VASP (PBE) gives Tl dissolved in Ag at 350°C under −1.5 GPa (remark: positive pressure is hydrostatic tension) a solute–vacancy binding energy of 0.189 eV, a solute–vacancy exchange barrier of 0.259 eV, an attempt rate of 1.16 THz and a log₁₀ solute diffusivity (cm²/s) of -13.56. r2SCAN gives CaMgSi in P63/mmc an atomic volume of 23 Å³/atom. As measured, CaMgSi (Pnma) has a volume of 22.93 Å³/atom (296 K, diffraction). r2SCAN+rVV10 predicts that KTaO3 in Pm-3m has a net magnetic moment μ of 0.0 μB/atom. r2SCAN+rVV10 predicts that TiO₂-II in Pbcn has an atomic volume of 10 Å³/atom. Experiment gives TiO2 (P42/mnm) a volume of 10.41 Å³/atom (diffraction). r2SCAN gives the (210) surface of ZrMo3 in Pm-3n an E_surf of 2.2 J/m2. HSE (33% exact exchange) gives sodium-doped SnSe with a dopant concentration of 10^18.9 cm⁻³, grown at 400 °C and anion share 1 an acceptor level E_A of 0.00300 eV. HSE06 gives HfCaS₃ in Pnma a computed E_gap of 2.3 eV. VASP (PBEsol) gives CdTe incorporating 50% ZnTe and 10^18 phosphorus atoms per cm³, grown at 650 °C with anion share 0.8 under a hydrogen pressure of 10^−1 bar and subsequently heat-treated at 400 °C a log10 of the p-type carrier density in 1/cm³ of 18.08, an acceptor level E_A of 0.0472 eV and a dopant supersaturation of -0.179 eV. LDA predicts that NiAcGe₃ in I4mm has a ΔE_f of -0.7 eV/atom. r2SCAN gives the (111) surface of Pt2CuAl in Fm-3m an E_surf of 1.8 J/m2. r2SCAN predicts that Ni4GaGe3 in P21/m has a ΔE_f of -0.3 eV/atom. r2SCAN gives Ga₃Nb₅ in I4/mcm a density ρ of 8.32 g/cm^3, an energy above the convex hull of competing phases of 10 meV/atom, a cohesive energy of 5.50 eV/atom and a total DOS at the Fermi energy of 0.52 per eV per atom. Our DFT code and PySCF (periodic CASCI) predicts that the Cr³⁺ center in Rb₂LiInF₆ under 4 GPa of external pressure has a ²E energy of 1.936 eV, an E_Stokes(⁴T_2) of 0.434 eV and a hν_em of 1.423 eV. r2SCAN+rVV10 predicts that the (101) facet of Cs₃TeI in P2₁/m has an E_surf of 0.2 J/m2. HSE06 predicts that ordered Na₀.₅Li₀.₅BaH₃ in Fm3̄m has a computed E_gap of 3.1 eV. r2SCAN gives Mn3Fe6Ga3Ge2 in Pmmm a ΔE_f of -0.1 eV/atom.